First-principles data

cubic perovskite TiSrO3, +0.5% uniaxial strain along [111] / SevenNet-l3i5 (machine-learned potential) / lowest optical phonon at the zone centre (negative if imaginary) -130.9 cm⁻¹
zinc-blende AlAs in F-43m, +1.6% biaxial strain in the (110) plane, other dimensions held / CHGNet 0.3.0 (machine-learned potential) / energy relative to the unstrained cell 4.914 meV/atom / mean in-plane stress, positive in tension 2.046 GPa
B1 ZnS / DFT-PBE / longitudinal speed of sound in a polycrystal 5.500 km/s / transverse speed of sound in a polycrystal 3.035 km/s / elastic Debye temperature 393.5 K [experiment: ZnS (F-43m): transverse speed of sound = 2.78 km/s (from the shear modulus and density); ZnS (phase not stated): Debye temperature = 315 K; ZnS (sphalerite, F-43m): longitudinal speed of sound = 5.31 km/s (mean value for mineral)]
Sn in Fm-3m / DFT-PBE / volume 28.1 Å³ per atom [experiment: Sn (I41/amd): volume = 27.05 Å³/atom (diffraction)]
AgAlTe2 in I-42d, +0.75% biaxial strain in the (001) plane / PW91 / theoretical smallest direct gap 0.986 eV [experiment: unstrained AgAlTe2 (I-42d): band gap = 2.3 eV]
HfZrVN3 in P3m1 / DFT (r2SCAN) (remark: doubtful) / lattice constant a 3.158 Å / lattice constant c 7.514 Å / density 9.282 g/cm³ / mean distance to the nearest neighbour 2.182 Å / shortest distance from Zr to its first shell of neighbours 2.225 Å / longest distance from Zr to its first shell of neighbours 2.307 Å
Sc2In2BN5 in R3m / DFT-PBE / theoretical smallest direct gap 1.444 eV
monoclinic VTi2HfS8 in No. 10 / DFT-PBEsol / formation energy -1.18 eV per atom
orthorhombic ZrTiO4 in No. 59, on the lattice of HfZrO4 / DFT-PBE / mean electron effective mass 0.97 electron masses
Cd2Zn3S4Se in R3m, -3.6% biaxial strain in the (0001) plane / DFT-PBEsol / strain normal to the (0001) plane 2.553 %
B2S2Te in I41md, at 4.5 GPa / WC / mean electron effective mass 1.02 electron masses
PtFeCo3Ni3 in P4mm / DFT-PBEsol (remark: doubtful: it includes the strain energy of another functional's geometry) / formation energy -0.02 eV per atom